Simulation summary

compound  symmetry  system  measured  method  remark  result
LaCuGa6  P4/mmm, tetragonal  -  -  DFT (PBEsol)  -  E_f -0.4 eV per atom
Sr4SeS3  Pm-3m, cubic  -  -  PET-OMat-S (machine-learned potential)  -  S-wave velocity of the polycrystalline material 2.842 km/s; θ_D from the mean sound velocity 305.5 K
Sc3RhIn3Si2  P-62m, hexagonal  -  -  r2SCAN+D3(BJ)-ATM+SOC  doubtful  average DOS within approximately ±0.2 eV of the Fermi level 0.298 states/eV per atom
MgBeGe2P4  I-4, tetragonal  -  -  PET-OMAD-S (machine-learned potential)  -  bulk modulus K 77 GPa
Cu2InGaTe4  I-42m, tetragonal  biaxially strained by +1.5% in the (001) plane  Cu2InGaTe4 (alloy, I-42d): band gap 1.27 eV (film, optical absorption)  HSE06 hybrid DFT  -  computed E_gap 0.7 eV
WFe3Si2  P4/mmm, tetragonal  +1.5% strain applied along the [100] axis  -  HSE06 hybrid DFT  -  average DOS within approximately ±0.2 eV of the Fermi level 0.262 states/eV per atom; E_strain 3.217 meV atom⁻¹; σ_uniaxial (tensile > 0) 6.665 GPa
CaGaAlSe2S2  P21  -1.6% biaxial strain in the (010) plane  -  HSE06 hybrid DFT  -  computed E_gap 2.3 eV
HfRuCoAl  F-43m, cubic  -  -  DFT-LDA  -  Poisson's ratio ν_H in the Hill approximation 0.287; longitudinal wave speed c_L in a polycrystal 5.716 km/s; S-wave velocity of the polycrystalline material 3.123 km/s; θ_D from the mean sound velocity 432.7 K
Ag2PbBr4  C2/m  -  -  DFT (PBEsol)  -  E_f -0.7 eV per atom
K2ZnO2  Ibam, orthorhombic  -  -  GW (G0W0 from r2SCAN)  -  computed min. direct gap 4.116 eV
MgInAlSe4  I-4, tetragonal  -  -  RS-DDH  -  computed min. direct gap 3.162 eV
K2CuBr  Cmcm, orthorhombic  -  -  DFT (PBEsol)  -  minimum optical phonon frequency ω_min at the Γ point (imaginary modes negative) 22.61 1/cm